First-principles data

cubic intermetallic LiIrNiGa [F-43m, No. 216] / r2SCAN-L / cell volume per atom: 12 Å^3/atom
α-NiMoO4 [C2/m], +1.6% biaxial strain in the (001) plane / r2SCAN+rVV10 / total magnetic moment per atom: 0.3 μ_B/atom
rocksalt SrO / GW (G0W0 from HSE06) / theoretical band gap E_g: 5.6 eV; vs measured: band gap = 5.8 eV
monoclinic rubidium potassium copper arsenide Rb3KCu2As2 [Pm, No. 6], with the lattice vectors of Rb3KCu2P2 / DFT-PBEsol / hole effective mass (harmonic mean over directions): 1.744 mₑ
triclinic C14H16Cu2N8S4 [P-1, No. 2], pressure: 2 GPa / HLE16 / total magnetic moment per atom: 0.0 μ_B/atom
Ba2FeTaO6 [P4/mmm], +1.6% biaxial strain in the (001) plane / GAM (remark: not the ground state) / total magnetic moment per atom: 0.5 μ_B/atom
orthorhombic HMnOI [Pmc21, No. 26], (010) plane strained biaxially by -3%, remaining dimensions unchanged / DFT-r2SCAN / average nearest-neighbor distance: 1.731 angstrom / d_min(I–first shell): 2.759 angstrom / maximum distance from I to its first-shell neighbors: 3.002 angstrom
ZnN6 [C2], at 6 GPa / TPSSh / threshold energy for strong absorption (10 per micrometer): 4.201 eV / reflectivity R(λ = 589 nm): 13.45 % / n at 589 nm: 2.158 / optical constant k at λ = 589 nm: 0.000 / n at 193 nm: 2.795 / optical constant k at λ = 193 nm: 1.960
tetragonal intermetallic CoNb6 [I4/mmm, No. 139] / SevenNet-l3i5 (machine-learned potential) / bulk modulus B_0: 175 GPa
tetragonal intermetallic V4CrCo3 [P4/mmm, No. 123], (001)-plane biaxial strain: -1% / DFT-PBEsol / theoretical band gap E_g: 0.0 eV
monoclinic CuZnS2O8 [C2/m, No. 12], (001)-plane biaxial strain: +1.5% / HISS / largest on-site spin moment: 0.847 μ_B
tetragonal AgBGeO4 [I-4, No. 82] / MACE-MPA-0+D3(BJ) (machine-learned potential) / cell volume per atom: 12 Å^3/atom
rhombohedral Re3PtS4Te4 [R3m, No. 160] / DFT-r2SCAN / a: 6.996 angstrom / unit cell dimension c: 19.88 angstrom / ρ_calc: 8.234 g/cm³ / average nearest-neighbor distance: 2.480 angstrom
monoclinic HfZr2STe5 [Cm, No. 8], (001)-plane biaxial strain: -1% / r2SCAN+D3(BJ) / a: 14.87 angstrom / b-axis length: 3.871 angstrom / unit cell dimension c: 9.641 angstrom / ρ_calc: 6.479 g/cm³ / average nearest-neighbor distance: 2.767 angstrom / d_min(Te–first shell): 2.865 angstrom
tetragonal CsPdC2N2Br [I4/mmm, No. 139], pressure: 8 GPa / DFT-r2SCAN / theoretical direct band gap: 0.366 eV
trigonal intermetallic BaYCu2Sn2 [P-3m1, No. 164] / DFT-HSE06 / theoretical band gap E_g: 0.0 eV
MnGa2Se4 [I-4], +1% uniaxial strain along [001] / DFT (LDA) / largest on-site spin moment: 4.240 μ_B; vs measured: unstrained MnGa2Se4 (I-4): ordered moment = 4.8 μB (for Mn, neutron powder diffraction at 4.2 and 3 K)
trigonal intermetallic CoAg4Cu5 [P3m1, No. 156] / DFT-PBEsol / cell volume per atom: 14 Å^3/atom
Mn3Fe2Ni2 [Imm2], at 5 GPa / DFT-PBEsol (remark: doubtful) / maximum distance from Ni to its first-shell neighbors: 2.480 angstrom / change in cell volume: -2.461 %
Ni3Te4 [R-3m], at 20 GPa / DFT-PBEsol / cell volume per atom: 17 Å^3/atom
orthorhombic ZrTa2Ti3Ge2Si [Amm2, No. 38] / DFT-r2SCAN (remark: doubtful: two programs disagree under PBEsol) / optical constant k at λ = 589 nm: 3.838
trigonal cadmium mercury zinc selenide CdHgZn4Se6 [P3m1, No. 156] / DFT (LDA) (remark: doubtful: it includes the strain energy of another functional's geometry) / formation energy per atom: -0.5 eV/atom
tetragonal cesium rubidium palladium hydride CsRb3Pd2H8 [P-4, No. 81], pressure: 4 GPa / DFT-r2SCAN / conduction-band effective mass: 1.04 mₑ
Mn4GaAlN2 [P-6m2] / PET-OMat-S (machine-learned potential) / single-crystal elastic constant C44: 83.19 GPa / Poisson's ratio ν_H in the Hill approximation: 0.274 / polycrystalline P-wave velocity: 6.300 km/s / transverse acoustic velocity v_T in polycrystalline form: 3.514 km/s / θ_D^el: 524.4 K